Computed values

| Formula | Space group | System | Method | Remark | Result | lab value |
|---|---|---|---|---|---|---|
| Ge2Se3Sn | C2/m, #12 | (010) in-plane biaxial strain of +0.75% | MACE-MPA-0 (machine-learned potential) | - | energy relative to the unstrained cell 0.805 meV/atom; mean in-plane stress, positive in tension 0.702 GPa | - |
| ordered In0.5Ga0.25Al0.25O | P-31m, #162 | - | DFT (PBE) | - | formation energy -1.75 eV per atom | - |
| γ-germanium nitride | - | - | HSE06@PBE | - | calculated band gap 3.34 eV | - |
| barium-I | - | - | DFT-LDA | - | volume 50.5 Å³ per atom | volume = 62.50 Å³/atom (5 K, diffraction) |
| MgZn3O4 | Amm2 | -2% uniaxial strain along [010] | CHGNet 0.3.0 (machine-learned potential) | - | energy relative to the unstrained cell 1.274 meV/atom; uniaxial stress, positive in tension -1.697 GPa | - |
| ordered AlP0.4As0.6 | R3m, #160 | - | PET-MAD-S 1.6 (machine-learned potential) | - | formation energy -0.66 eV per atom | - |
| GaInMgN4Sn | Pm, #6 | - | DFT-LDA | - | formation energy -0.51 eV per atom | - |
| gamma′-Fe3NNi | - | -0.75% axial strain in the [110] direction | DFT-LDA | - | density of states at the Fermi level 1.381 states/eV per atom; spin polarisation near the Fermi level -43.71 %; largest spin moment on one atom 1.782 μB | - |
| BrH5K2Os | I4mm, #107 | - | HSE06 hybrid DFT | not the ground state | largest spin moment on one atom 1.321 μB | - |
| LiAlPtSn | F-43m | on the lattice of LiMgPtSn | DFT-LDA | - | density of states within about 0.2 eV of the Fermi level 0.249 states/eV per atom; mean Fermi velocity 7.102 10⁵ m/s; shear modulus (Hill average) 17.38 GPa; Young's modulus (Hill average) 49.24 GPa; elastic constant C11 112.4 GPa; elastic constant C12 92.02 GPa | - |
| ordered Ge0.2Si0.8C | R3m, #160 | - | r2SCAN+rVV10 | doubtful: it includes the strain energy of another functional's geometry | formation energy 0.55 eV per atom | - |
| ordered SrZr0.5Ti0.5O3 | I4/m, #87 | - | HSE06 hybrid DFT | - | calculated band gap 4.25 eV | - |
| ordered In0.4Ga0.6As0.6P0.4 | R3m, #160 | - | PET-OMat-S (machine-learned potential) | - | bulk modulus 59 GPa | - |
| ordered Cd0.5Zn0.5SnO3 | R3, #146 | - | vdW-DF-cx | doubtful: it includes the strain energy of another functional's geometry | formation energy -1.59 eV per atom | - |
| CuPt-type copper gallium sulfide | - | - | r2SCAN meta-GGA | - | energy relative to the I-42d structure 176.3 meV/atom | - |
| MgSnO3 (magnesium metastannate) | R32, #155 | P = 5 GPa | DFT (PBEsol) | - | hole mass (harmonic mean over directions) 2.034 m_e | - |
| ordered PtS0.5Se1.5 | P2_1/m, #11 | - | PBE+D3(BJ) | - | formation energy -0.40 eV per atom | - |
| EuMnSiO4 | P212121 | - | PBE+U | - | volume 14.2 Å³ per atom | - |
| Fe2O5Sr3 | Immm, #71 | (001)-plane biaxial strain: +1%, cell clamped out of plane | HSEsol | doubtful | net magnetic moment 0.80 μB per atom | - |
| GePbSSe | Pm, #6 | - | rev-vdW-DF2 | - | formation energy -0.42 eV per atom | - |
| Mo2Re | Fmmm, #69 | (001) in-plane biaxial strain of +2% | DFT (PBEsol) | - | density of states within about 0.2 eV of the Fermi level 0.893 states/eV per atom; mean Fermi velocity 6.399 10⁵ m/s; energy relative to the unstrained cell 17.19 meV/atom; mean in-plane stress, positive in tension 9.020 GPa | - |
| HfSi2O6 | C222 | - | DFT (PBE) | doubtful: it includes the strain energy of another functional's geometry | formation energy -2.92 eV per atom | - |
| wurtzite aluminum nitride | P6_3mc, #186 | +1.2% axial strain in the [11-20] direction | DFT (PBE) | - | mean transverse strain -0.296 % | - |
| Co2NiSi6 | Immm, #71 | P = 20 GPa | r2SCAN meta-GGA | - | calculated band gap 0.00 eV | - |
| MoReSe4 | - | freestanding sheet, biaxially strained in plane by +2% | SevenNet-0 (machine-learned potential) | - | energy relative to the unstrained cell 7.619 meV/atom; mean in-plane stress, positive in tension 1.819 N/m | - |
| zincblende zinc sulfide | - | (001)-plane biaxial strain: +3%, cell clamped out of plane | BLYP | - | calculated band gap 1.46 eV | unstrained ZnS (sphalerite, F-43m): band gap = 3.6 eV |
| C2CrMo | P4/mmm, #123 | - | DFT (PBE) | - | formation energy 0.11 eV per atom | - |
| SbSe5Ta | I4mm, #107 | - | DFT (PBEsol) | - | density of states within about 0.2 eV of the Fermi level 0.433 states/eV per atom | - |
| MoReS4 | - | freestanding sheet, biaxially strained in plane by +0.8% | DFT (PBE) | - | mean distance to the nearest neighbour 2.397 Å; height between the outermost atoms 3.226 Å; shortest distance from Mo to its first shell of neighbours 2.407 Å; longest distance from Mo to its first shell of neighbours 2.469 Å | - |
| Al2O6PbTi | I-42m, #121 | - | SevenNet-l3i5 (machine-learned potential) | - | lowest optical phonon at the zone centre (negative if imaginary) -269.2 cm⁻¹ | - |
| CrF2 (chromium(II) fluoride) | P2_1/c, #14 | (100) in-plane biaxial strain of +2.4% | DFT-LDA | - | lowest optical phonon at the zone centre (negative if imaginary) 44.02 cm⁻¹ | - |
| YAlO3 | R-3c | - | DFT (PBEsol) | - | mean electron effective mass 1.02 electron masses | - |